Simulation summary

1. orthorhombic HfNbGe2 (Imm2): HSE06 cell volume per atom 19.2 Å3/atom
2. tetragonal AgAuIn2Se4 (I-4): HISS cell volume per atom 27.5 Å3/atom
3. trigonal GaAl2P2As (P3m1): PBEsol cell volume per atom 21.1 Å3/atom
4. monoclinic W2SeSTe2 (Pm): r2SCAN+rVV10 cell volume per atom 22.5 Å3/atom
5. rhombohedral In3Al2P3Sb2 (R3m): r2SCAN+D3(BJ) cell volume per atom 26.7 Å3/atom
6. triclinic Ag2InGaSSe3 (P1): PBEsol cell volume per atom 24.8 Å3/atom
7. rhombohedral LiAuH2 (R-3m): r2SCAN cell volume per atom 10.6 Å3/atom
8. hexagonal HfAuAl (P-6m2): r2SCAN cell volume per atom 18.0 Å3/atom
9. tetragonal ScInAl2N4 (P-4m2), (001)-plane biaxial strain: +1.6%: HSE06 cell volume per atom 12.7 Å3/atom
10. tetragonal ordered Si0.5Ge0.5O2 (I41md): PBEsol cell volume per atom 8.6 Å3/atom
11. cubic TaRhPb (F-43m): MS-PBEl cell volume per atom 20.1 Å3/atom
12. K2AgIrH6 (P-3m1): HSE06 cell volume per atom 15.6 Å3/atom
13. Ga3N2P (I-4m2): LDA cell volume per atom 13.7 Å3/atom
14. SrTiN2 (R-3m): PBEsol cell volume per atom 12.5 Å3/atom
15. tetragonal BaCa2Mg (P4/mmm): r2SCAN cell volume per atom 42.6 Å3/atom
16. tetragonal Hf2SiP3 (P-4m2): r2SCAN cell volume per atom 16.4 Å3/atom
17. orthorhombic MgWO4 (Cmcm): PET-OMAD-S (machine-learned potential) cell volume per atom 13.2 Å3/atom; vs lab value: MgWO4 (P2/c): volume = 11.00 Å³/atom (diffraction)
18. RuPd2NiGe2 (P-4m2): PET-OMat-S (machine-learned potential) cell volume per atom 14.7 Å3/atom
19. orthorhombic HfTi2SiO8 (Cmm2), pressure: 4.5 GPa: PBEsol cell volume per atom 10.0 Å3/atom
20. CaGeSeO6 (P312): r2SCAN+rVV10 cell volume per atom 11.5 Å3/atom
21. CsCl-type LiPd: PET-MAD-S 1.6 (machine-learned potential) cell volume per atom 13.0 Å3/atom; vs lab value: volume = 13.31 Å³/atom (diffraction)
22. cubic HgTe (F-43m), +1% uniaxial strain parallel to [111]: r2SCAN+rVV10 cell volume per atom 34.9 Å3/atom; vs lab value: unstrained HgTe (F-43m): volume = 33.50 Å³/atom (diffraction)
23. orthorhombic CaSnSSe (Pmm2): WC (remark: doubtful) cell volume per atom 24.8 Å3/atom
24. BeGeN2 (I-42d), +0.8% biaxial strain in the (001) plane: PBEsol cell volume per atom 9.3 Å3/atom